First-principles data

hexagonal Co₃GaGe₂ (P6/mmm, hexagonal); r²SCAN; mean atomic volume: 13.7 A^3/atom
tetragonal LaCuAsO (P4/nmm, tetragonal); HSE06; mean atomic volume: 18.0 A^3/atom
monoclinic ZnSnAsP (Cc, monoclinic); r2SCAN+rVV10; mean atomic volume: 23.6 A^3/atom
rhombohedral KPrTe₂ (R-3m, rhombohedral); r2SCAN+rVV10; mean atomic volume: 37.4 A^3/atom; vs measured: volume = 37.21 Å³/atom (diffraction)
trigonal Pb₂Bi₂Se₅ (P-3m1, trigonal); rev-vdW-DF2; mean atomic volume: 29.1 A^3/atom
monoclinic Hf₄CO (P2₁/c, monoclinic); r²SCAN; mean atomic volume: 15.7 A^3/atom
orthorhombic CaRhAs₂ (Cmcm, orthorhombic); r2SCAN+rVV10; mean atomic volume: 19.8 A^3/atom
Y2ThNi (Pnma); r²SCAN; mean atomic volume: 27.3 A^3/atom
Tb5Te4 (I4/m); r2SCAN+rVV10; mean atomic volume: 30.5 A^3/atom
tetragonal Lu₅Ni₂Pb (I4/mcm, tetragonal); r²SCAN; mean atomic volume: 23.0 A^3/atom
chalcopyrite ZnSiAs₂ (I-42d, tetragonal); r2SCAN+rVV10; mean atomic volume: 21.2 A^3/atom
trigonal LiSrVF₆ (P-31c, trigonal); r²SCAN; mean atomic volume: 13.6 A^3/atom